Computed values

PBEsol run on 2H-BaNiO3 in P6_3/mmc, (0001) in-plane biaxial strain of +2%, no out-of-plane cell relaxation finished: ⟨σ∥⟩ (tension positive) = 4.194 GPa
PBEsol run on Au-Pd-Sn compound Au2PdSn4 in R-3m finished: calculated VBM–CBM gap = 0.00 eV
r2SCAN run on ordered In0.5Sc0.5N in P-3m1 (remark: without LO-TO splitting) finished: highest optical phonon frequency at Γ = 572 cm-1
HSE06 run on ordered ZnSe0.5S0.5 in P-4m2 finished: cell volume per atom = 21.5 Å^3/atom
OFR2 run on Sc-Au-Ga compound ScAuGa in P-6m2 finished: density of states within about 0.4 eV of the Fermi energy = 0.443 states/eV per atom
AM05 run on SiGe in P-3m1 (remark: without LO-TO splitting) finished: highest optical phonon frequency at Γ = 478 cm-1; vs expt.: Si0.5Ge0.5 (diamond-type random alloy, Fd-3m): highest zone-centre phonon = 490 cm⁻¹ (film, 300 K, Raman scattering)
vdW-DF-C09 run on W-Ni compound WNi2 in C2/m (remark: doubtful: it includes the strain energy of another functional's geometry) finished: ΔEf = -0.02 eV atom⁻¹
LDA run on SrO2 (strontium oxide) in I4/mmm, at 12 gigapascals finished: electron effective mass = 0.53 m0
PBEsol run on Ru2CoNiSi4 (ruthenium cobalt nickel silicide) in Cmmm, +1.5% biaxial strain parallel to (010) (remark: doubtful: the average over energy may be far from the value at the Fermi level itself, and can even change the other way) finished: density of states within about 0.2 eV of the Fermi energy = 0.666 states/eV per atom
MACE-MPA-0 (machine-learned potential) run on BaScAl2O6 (barium scandium aluminum oxide) in R-3 finished: compression modulus = 89 GPa
LDA run on C17H22B10 in P-1 (remark: doubtful) finished: electron effective mass = 6.02 m0
SCAN+rVV10 run on Au-Ag compound AuAg in P4/nmm finished: cell volume per atom = 17.0 Å^3/atom
AM05 run on monoclinic BaBiO3 in C2/m, applied [010]–[100] shear of +5.4% finished: calculated VBM–CBM gap = 0.15 eV
PBEsol run on Al2Cu in I41/amd finished: cell volume per atom = 14.8 Å^3/atom; vs expt.: Al2Cu (I4/mcm): volume = 14.96 Å³/atom (diffraction)
SCAN+rVV10 run on PbMn2F6 (lead manganese fluoride) in P-31m, FM state finished: magnetic moment = 1.11 Bohr magnetons per atom
PBEsol+SOC run on Mn2IrCo2PtAl2 in P-4m2 finished: density of states within about 0.2 eV of the Fermi energy = 0.353 states/eV per atom, max. atomic spin moment ms = 3.182 μB, maximum absolute m_orb over all atomic sites = 0.048 μB
r2SCAN+D4 run on C12H10CuN12 in P-1, +0.75% biaxial strain parallel to (001) finished: magnetic moment = 0.03 Bohr magnetons per atom
r2SCAN run on LaHfAgN in Cmcm (remark: doubtful: two programs disagree under PBEsol) finished: b-axis length = 19.78 Å, average Hf-site bond length (4 nearest neighbors) = 2.237 Å
OFR2 run on H2V2O5 in C2/m, +2.4% biaxial strain in the (001) plane finished: calculated VBM–CBM gap = 0.00 eV; vs expt.: H2V2O5 (C2/m): optical gap = 1.2 eV (nanostructure, absorption onset from reflectance)
HSE06 run on CeIrAl4Ga2 in P4/mmm (remark: doubtful: it includes the strain energy of another functional's geometry) finished: ΔEf = -0.72 eV atom⁻¹
PBEsol run on EuCu2Si2 in I4/mmm finished: density of states within about 0.2 eV of the Fermi energy = 1.336 states/eV per atom, spin polarization near EF = 76.27 %, max. atomic spin moment ms = 6.393 μB
HSE06 run on CuAgHgSiSe2Te2 in C2 finished: cell volume per atom = 27.1 Å^3/atom
optPBE-vdW run on CaMgGa2Al in I-4m2 finished: cell volume per atom = 21.4 Å^3/atom
PBEsol run on Al8P5As3 in Pm finished: lowest zone-centre optic mode frequency (negative when imaginary) = 79.10 cm-1
OFR2 run on Ti-W-Cu compound Ti3WCu2 in P4/mmm finished: cell volume per atom = 14.7 Å^3/atom
PET-OMat-S+D3(BJ) (machine-learned potential) run on N2Na2Si in C2/m (remark: without LO-TO splitting) finished: highest optical phonon frequency at Γ = 1242 cm-1
TASK run on B1 OZn, uniaxial strain ε = -1.5% along [111] (remark: doubtful) finished: harmonic mean of the directional hole effective masses = 0.794 m0; vs expt.: unstrained OZn (wurtzite, P63mc): hole mass = 0.59 m_e
r2SCAN run on Ca6Al2O (calcium aluminum oxide) in Fm-3m finished: mass per unit volume = 2.148 g/cc, average distance from each atom to its closest neighbor = 2.637 Å, unit-cell parameter a = 9.865 Å, average Al-site bond length (12 nearest neighbors) = 3.489 Å
vdW-DF2 run on S8Sb3V in R-3m, with the lattice vectors of VSb3Se8 finished: magnetic moment = 0.02 Bohr magnetons per atom
r2SCAN+D3(BJ) run on 4H-GaSe, uniaxial strain ε = -2.4% along [1-100] finished: energy relative to the unstrained structure = 4.465 meV atom⁻¹, axial stress under uniaxial loading (tensile positive) = -2.407 GPa
r2SCAN run on ordered NaIn0.5Ga0.5Te2 in I-42m finished: electron effective mass = 0.16 m0
rMS-RPBEl run on Mg2Ga6N (magnesium gallium nitride) in Fm-3m finished: ΔEf = 0.17 eV atom⁻¹